Computed values

formula; space group; method; volume [Å^3/atom]; measured
AlSb24As7S48; Cm; r2SCAN+D4; 24.6; -
tetragonal Mg2Ti2O5Cl2; #139; r2SCAN+rVV10; 14.5; -
hexagonal scandium nickel silicide Sc2Ni3Si; #194; DFT (r2SCAN); 13.6; -
orthorhombic CdSbBr; #63; rev-vdW-DF2; 34.1; -
double perovskite Sr2CoReO6; -; DFT (r2SCAN); 12.2; volume = 12.30 Å³/atom (diffraction)
tetragonal Cu2BeSiTe4; #121; DFT (r2SCAN); 25.1; -
orthorhombic magnesium cobalt boride Mg2Co5B4; #69; DFT (r2SCAN); 10.2; -
triclinic K8Ag8Bi7RhCl40; #2; HSEsol; 29.6; -
FePt2Cu; P4/mmm; DFT (r2SCAN); 13.7; -
rhombohedral zirconium nitride iodide; #166; r2SCAN+rVV10; 21.1; -
hexagonal calcium palladium germanide Ca2PdGe3; #191; DFT (r2SCAN); 21.9; volume = 21.82 Å³/atom (diffraction)
orthorhombic Ba-Au-Ga compound Ba3Au4Ga4; #71; DFT (r2SCAN); 25.8; -
cubic barium strontium uranium oxide Ba2SrUO6; #225; DFT (r2SCAN); 17.7; -
triclinic Li12Fe4SbO3(HPO4)3(PO4)4(OH); #1; r2SCAN+U; 9.8; -
Na2Cu2ThS4; C2/m; DFT (r2SCAN); 20.9; -
tetragonal ReBe8Sn3Si4P16; #82; DFT (r2SCAN); 18.0; -